C5H6N2S4 [P-1, no. 2], at p = 6 GPa / HSE06+D3(BJ) / theoretical band gap: 0.7 eV
Cu4Sc3 [I4/mmm, no. 139], (001) in-plane biaxial strain of +1.6% / rev-vdW-DF2 / theoretical band gap: 0.0 eV
Ru2PuSi2 [Fmmm, no. 69], (001) in-plane biaxial strain of +2.4% / MVS (remark: not the ground state) / theoretical band gap: 0.0 eV
CrScNa2Se4 [P2/m, no. 10], spin spiral, turn angle 120° / hybrid DFT (HSE06) / theoretical band gap: 1.7 eV
Y3La3PSb5 [P1, no. 1] / DFT (PBEsol) / theoretical band gap: 0.0 eV
C20H12N4S4 [C2/c, no. 15] / rVV10 (remark: doubtful: the cell isn't fully relaxed) / theoretical band gap: 1.2 eV
Ta2Ti [P63/mmc, no. 194] / hybrid DFT (HSE06) / theoretical band gap: 0.0 eV
CdPd5 [C2/m, no. 12] / rMS-RPBEl / theoretical band gap: 0.0 eV
Al4N3P [R3m, no. 160] / hybrid DFT (HSE06) / theoretical band gap: 0.0 eV
SnGaCuSe4 [I-4, no. 82] / GW (G0W0 from HSE06) / theoretical band gap: 1.7 eV; vs observed: SnGaCuSe4 (tetragonal): band gap = 1.42 eV
hafnium trisulfide (HfS3) [P21/m, no. 11], uniaxially strained by +1.5% along [100] / HSE06+D3 / theoretical band gap: 1.9 eV; vs observed: unstrained HfS3 (ZrSe3 type, P21/m): optical gap = 2.8 eV (optical absorption)
PbRb2Se2 [Ibam, no. 72], with the lattice vectors of Rb2PbTe2 / DFT (r2SCAN) / theoretical band gap: 1.8 eV
TaLu2LaO7 [Cmcm, no. 63] / DFT (r2SCAN) / theoretical band gap: 4.0 eV
HgTlN3O6 [R3] / DD-RSH-CAM / theoretical band gap: 4.3 eV
PbSi5Ge6 [C222, no. 21] / vdW-DF3-opt2 / theoretical band gap: 0.3 eV
Cu3LaO4 [Pm-3n, no. 223], at p = 12 GPa / hybrid DFT (HSE06) / theoretical band gap: 0.0 eV
Sn6Cu3Au2Co [P3m1, no. 156] / SCAN / theoretical band gap: 0.0 eV
C3H3IO2 [Cmce, no. 64], at p = 2 GPa / PBEsol0 / theoretical band gap: 4.0 eV
Nb2Se3 [P21/m, no. 11] / HISS / theoretical band gap: 0.0 eV; vs observed: band gap = 0 eV (a metal, no gap)
Mn2CrI6 [C2/m, no. 12] / HSE03 / theoretical band gap: 1.7 eV
HgZn3Se4 [Fmm2, no. 42], ordered Aem2 structure / PBE0 / theoretical band gap: 2.2 eV
GePSe [C2/m, no. 12] / r²SCAN+D3(BJ) / theoretical band gap: 0.6 eV
Fe13Ge3 [Pm-3m, no. 221], uniaxially strained by -0.75% along [110] / HSEsol / theoretical band gap: 0.0 eV
tungsten diselenide (WSe2) [P-6m2, no. 187], (0001) in-plane biaxial strain of +1.5% / DFT-LDA / theoretical band gap: 1.0 eV; vs observed: unstrained WSe2 (phase not stated): band gap = 1.2 eV (multilayer, approximate)
VNi2Ge [I4/mmm] / PBEsol+DMFT / theoretical band gap: 0.0 eV
Al3AgCd4 [P4/mmm, no. 123] / HSEsol+SOC / theoretical band gap: 0.0 eV
NbBaP2 [R-3m, no. 166] / r²SCAN+SOC / theoretical band gap: 0.0 eV
AuFe4Ti5 [P4/mmm, no. 123] / optB88-vdW / theoretical band gap: 0.0 eV
Ag8In3Sn [R3m], +3% uniaxial strain along [0001], other dimensions held / hybrid DFT (HSE06) / theoretical band gap: 0.0 eV
MgZrRuRh [P-43m] / BEEF-vdW / theoretical band gap: 0.0 eV
Al3InS4 [P63mc, no. 186], ε_biax = +3% in the (0001) plane, all other strains zero / HSE06+D3 / theoretical band gap: 2.1 eV
ZnSn3O4 [I4mm] / HSE06+D3(BJ) / theoretical band gap: 1.9 eV